VS3 (vanadium sulfide) in P2_1/m, no. 11 was studied in DFT-HSE06, where its theoretical energy gap equals 1.5 eV.

YAl3(BO3)3(OH)3 in R3 (start: r²SCAN) was studied in GW (G₀W₀@r²SCAN), where its theoretical energy gap equals 9.3 eV.

Within r²SCAN+U, KDy2CuO4 (potassium dysprosium copper oxide) in P6_3/mmc, no. 194 (remark: 4f levels left out) is found to have a theoretical energy gap of 3.4 eV.

Within DFT-HSE06, MgHg2CdTe4 (magnesium mercury cadmium telluride) in I-42m, no. 121 is found to have a theoretical energy gap of 1.1 eV.

CuNbO3 in R3c was studied in DFT-HSE06, where its theoretical energy gap equals 1.8 eV. As measured, CuNbO3 (C2/m) has an optical gap of 2.0 eV (at an unstated temperature).

BeGaAsTe in P3m1, no. 156 was studied in DD-RSH-CAM with spin-orbit coupling, where its theoretical energy gap equals 1.1 eV.

PbSc2O4 (lead scandium oxide) in Pnma, no. 62 was studied in B3LYP, where its theoretical energy gap equals 4.0 eV.

Pb2O3 (lead oxide) in P2_1/c, no. 14 was studied in DFT-HSE06, where its theoretical energy gap equals 2.1 eV.

Within an optimally tuned hybrid with spin-orbit coupling, cubic Y2O3 in Ia-3, no. 206 is found to have a theoretical energy gap of 6.5 eV. As measured, it has a band gap of 5.5 eV.

Within DFT-HSE06, BiTeF in P4/nmm is found to have a theoretical energy gap of 0.8 eV.

Within r²SCAN+rVV10, Cs2AgVSe4 (cesium silver vanadium selenide) in Ibam, no. 72 is found to have a theoretical energy gap of 1.0 eV.

Within DFT-r2SCAN, BaCa4Se5 (barium calcium selenide) in R-3m, no. 166 is found to have a theoretical energy gap of 2.2 eV.

Within G0W0 with spin-orbit coupling, Tl2Sb2O(PO4)2 in Cm is found to have a theoretical energy gap of 5.1 eV.

Na12Li4In4GeTe12 in I23, no. 197 was studied in DFT-HSE06, where its theoretical energy gap equals 1.9 eV.

Ni2WMoSe4Cl4 in P-6m2, no. 187 was studied in DFT-HSE06, where its theoretical energy gap equals 1.5 eV.

MgGe4Te5 in R-3m was studied in r²SCAN+rVV10, where its theoretical energy gap equals 0.3 eV.